## EuPdCd in Pnma
PBE results
volume: 23.9 Å³ per atom
experimental value: volume 23.61 Å³/atom (diffraction)

## TcKF5 in C2/c
r2SCAN+rVV10 results
volume: 14.7 Å³ per atom

## Si2O3(OH)2·2H2O in Cc
DD-r2SCANH results
excess of the least direct gap over the band gap by DD-r2SCANH: 0.00 eV

## Cs2NaGaP2 in Ibam
rev-vdW-DF2 results
density: 4.03 g/cm³
experimental value: Cs2NaGaP2 (phase not stated): density 4.01 g/cm³ (orthorhombic, X-ray density)

## cesium uranyl bromide in P21/c
HSE06 results
calculated least direct gap: 3.45 eV

## Fe2P in P-62m
PBE results
largest atomic moment: 2.18 μB
magnetisation: 1.03 T
size of the spin polarisation at Fermi level: 67 %
lead of parallel spins over the best other order: 13 meV per magnetic atom
experimental value: ordered moment 1.7 μB (single crystal, for Fe, 77 K, polarized neutron diffraction at liquid-nitrogen temperature), saturation moment per atom 0.98 μB (single crystal, 4.2 K, magnetization along the principal axes)

## Fe2KAs2 in I4/mmm
r2SCAN results
volume: 21.6 Å³ per atom

## LiPdB in F-43m
r2SCAN results
density: 6.09 g/cm³
energy above competing phases: 386 meV/atom
cohesive energy: 3.96 eV/atom
states at Fermi level: 0.32 per eV per atom

## Zr2Fe3Pt in R-3m
PBE results
volume: 15.2 Å³ per atom

## FeCoCsO4 in I-4
r2SCAN results
largest atomic moment: 3.73 μB
magnetisation: 0.82 T

## GaGe2IBr6 in P-1
r2SCAN+D4 results
formation energy: -0.67 eV per atom

## InBiTe3 in P3m1
r2SCAN+rVV10 results
exfoliation energy: 18.3 meV/Å²

## Co3SiH in I4/mcm
r2SCAN results
formation energy: -0.15 eV per atom

## AcTeI in P21/c
r2SCAN+D4 results
volume: 42.9 Å³ per atom

## NaNiFeF7 in C2/c
r2SCAN+U results
volume: 13.5 Å³ per atom

## Ba3Hg2Cd6Zn4 in I4/mmm
the learned potential PET-MAD, at its own relaxed structure and not DFT's results
volume, as a learned potential alone relaxes it: 25.87 Å³ per atom
formation energy, as a learned potential alone relaxes it: -0.327 eV per atom
energy above rivals, as a learned potential alone relaxes it: 29 meV per atom